DFT results

At the GW (G0W0@PBE) level, ordered Ge0.5Si0.5O2 in #14 shows a theoretical band gap of 5.02 eV.
According to DFT (PBE), CdHgZnTe3 in #156 (uniaxial strain ε = +0.8% along [11-20]) has a theoretical band gap of 0.00 eV.
At the SCAN level, monoclinic ZrO2 shows a theoretical band gap of 4.12 eV. As measured, ZrO2 (P21/c) has a band gap of 5.5 eV.
At the DFT (PBE) level, Zr2GaBi in #38 (+3% [001]/[010] shear strain) shows a theoretical band gap of 0.00 eV.
According to DFT (PBEsol), Ba2TiSnO6 in #38 (keeping the Pb2TiSnO6 lattice) has a theoretical band gap of 2.22 eV.
According to HSE06@PBE, Cs2Sn2Cl3Br3 in #99 (uniaxial strain ε = -0.8% along [100]) has a theoretical band gap of 1.05 eV. As measured, unstrained CsSnCl1.5Br1.5 (alloy, Pm-3m) has a band gap of 2.26 eV (diffuse reflectance).
According to HSE06 hybrid DFT, In2PAs in P-4m2 has a theoretical band gap of 0.65 eV.
At the HSE06@PBE level, MgTlH3 in Pm-3m (+3% biaxial strain in the (110) plane) shows a theoretical band gap of 1.37 eV.
According to HSE06@PBE, AsNbO4 in #33 has a theoretical band gap of 4.46 eV.
According to HSE06@PBE, Hf3SnO8 in Cmmm has a theoretical band gap of 3.83 eV.
According to HSE06@PBE, a two-dimensional (2D) nanosheet of LiBr (biaxially strained in plane by +1.6%) has a theoretical band gap of 6.36 eV.
According to HSE06@PBE, NaGaSi2O6 in C2/c has a theoretical band gap of 5.95 eV.
At the DFT (PBEsol) level, a two-dimensional (2D) nanosheet of ordered Ta0.75Nb0.25S2 shows a theoretical band gap of 0.00 eV.
According to GW (G0W0@PBE), InAlPAs in #25 has a theoretical band gap of 1.71 eV.
At the DFT (PBEsol) level, wurtzite GaP in #186 (biaxial ε∥ = +3%, (0001) plane) shows a theoretical band gap of 0.68 eV. Experimentally, GaP (P63mc) has a band gap of 2.19 eV (nanostructure, film, 10 K, photoluminescence excitation).
According to HSE06@PBE, InAlO3 in #155 (uniaxial strain ε = +0.75% along [0001]) has a theoretical band gap of 4.16 eV.
According to r2SCAN meta-GGA, MgO (ε_biax = +3% in the (111) plane, all other strains zero) has a theoretical band gap of 4.96 eV. Measurements on unstrained MgO (Fm-3m) find a band gap of 7.8 eV (direct).
At the r2SCAN+rVV10 level, NiPS4 in #12 shows a theoretical band gap of 0.00 eV.
According to PBE+D3, high tridymite (SiO2) (biaxial ε∥ = +2.4%, (0001) plane) has a theoretical band gap of 5.18 eV. Experimentally, unstrained SiO2 (quartz, P3121) has a band gap of 9.0 eV (approximate).
At the DFT-LDA level, Ge3N4 in #159 (ε_biax = +4.5% in the (0001) plane, all other strains zero) shows a theoretical band gap of 1.14 eV.
According to GW (G0W0@PBE), ordered Ga0.5Al0.5As in #156 has a theoretical band gap of 1.53 eV.
At the HSE06 hybrid DFT level, Zr3Bi in #194 shows a theoretical band gap of 0.00 eV. When Zr3Bi (phase not stated) is measured, the band gap is 0 eV (a metal, no gap).
According to DFT (PBE), ZrSnS2Se2 in #5 (uniaxial ε_[010] = +3%, ε⊥ = 0) has a theoretical band gap of 0.97 eV.
At the HSE06@PBE level, Ga3AlP3As in #8 (uniaxial strain ε = +1.5% along [010]) shows a theoretical band gap of 2.02 eV.